BLYP run on alpha-Sm (space group #166) finished: lattice constant a = 3.709 Å, unit-cell edge length c = 26.723 Å; vs measured: a = 3.62, c = 26.249 Å (rhombohedral, Sm type, hexagonal axes)
r2SCAN run on tetragonal SrMg3SiN4 (space group #88) finished: V/N = 12.5 A^3/atom; vs measured: volume 12.40 Å³/atom (293 K, diffraction)
r2SCAN+rVV10 run on tetragonal ScCu2 (space group #139) finished: V/N = 14.7 A^3/atom
PBE0 run on monoclinic BaNd2Ti3O10 (space group #11) (remark: it relaxed far from the starting structure) finished: V/N = 13.1 A^3/atom; vs measured: volume 12.99 Å³/atom (diffraction)
BEEF-vdW run on cubic BaSnO3 (space group Pm-3m) finished: formation energy from the elements = -2.22 eV atom⁻¹
vdW-DF2 run on cubic Ru2VSi (space group #225) finished: spin moment of vanadium = 0.87 μ_B
r2SCAN+rVV10 run on iron pyrite (FeS2) finished: static dielectric constant = 18.6; vs measured: static permittivity 26.31 (infrared reflectivity oscillator fit)
LDA run on ilmenite-type NiTiO3 (remark: in its own antiferromagnetic order) finished: magnetic moment = 0.00 μB/atom; vs measured: saturation moment per atom 0.446 μB (in a saturating field, 1.5 K, pulsed-field magnetisation)
SCAN run on zinc-blende AlAs finished: long-wavelength transverse optical (TO) phonon frequency = 361 cm-1; vs measured: zone-centre TO phonon 364 cm⁻¹ (300 K)
rVV10 run on cubic Sr(NO3)2 (space group #205) finished: K_0 = 38 GPa; vs measured: bulk modulus 33.7 GPa (at 293 K)
vdW-DF3-opt2 run on rock-salt LiBr (space group #225) (remark: without LO-TO splitting) finished: ω_max(Γ) = 175 cm-1; vs measured: LiBr (Fm-3m): highest zone-centre phonon 170 cm⁻¹ (film, far-infrared transmission)
optB88-vdW run on spinel HgCr2Se4 finished: lattice constant a = 10.881 Å; vs measured: a = 10.753 Å (cubic)
rVV10 run on rhombohedral CoTiO3 (space group #148) finished: calculated bandgap energy = 0.35 eV; vs measured: band gap 2.2 eV
B3LYP run on tetragonal Sc2Co (space group #140) finished: lattice constant a = 6.362 Å, unit-cell edge length c = 5.786 Å; vs measured: a = 6.375, c = 5.616 Å (CuAl2 type)
PBE0 run on dhcp La (space group #194) finished: magnetic moment = 0.00 μB/atom
PBE run on ZnTe (space group F-43m) (remark: without LO-TO splitting) finished: ω_max(Γ) = 168 cm-1; vs measured: highest zone-centre phonon 177 cm⁻¹ (zinc blende, single crystal, 300 K, off-resonance Raman)
QSGW with the vertex run on defect chalcopyrite HgGa2Se4 (space group I-4), on the r2SCAN+rVV10 structure finished: calculated bandgap energy = 2.26 eV; vs measured: band gap 1.95 eV (single crystal, photoelectric measurements)
rVV10 run on Ca3Al2Si3O12 garnet finished: V/N = 10.7 A^3/atom; vs measured: volume 10.39 Å³/atom (diffraction)
LDA run on rhombohedral Zn2In2S5 (space group #160) finished: lattice constant a = 3.814 Å, unit-cell edge length c = 44.795 Å; vs measured: a = 3.85, c = 46.27 Å (IIIa, 300 K)
HSE06, Reuss's bound, as under hydrostatic pressure run on huntite-type GdFe3(BO3)4 finished: K_0 = 173 GPa
LDA run on B2 PdAl (space group Pm-3m) finished: formation energy from the elements = -0.92 eV atom⁻¹; vs measured: PdAl (phase not stated): formation enthalpy -39 kcal/mol (298 K)
r2SCAN0 run on orthorhombic IrS2 (space group #62) finished: calculated smallest direct band-gap energy E_g,dir = 2.30 eV; vs measured: optical gap 0.9 eV (300 K, direct)
PBE run on cubic HoNiSb (space group #216) finished: lattice constant a = 6.334 Å; vs measured: a = 6.262 Å (powder)
r2SCAN+D4 run on YAB (YAl3(BO3)4) finished: longitudinal acoustic velocity (v_L) = 9.38 km s⁻¹, transverse sound velocity v_t = 4.96 km s⁻¹, T_D = 785 K; vs measured: Debye temperature 820 K (calorimetric, approximate value, from 1.5-25 K data, specific heat)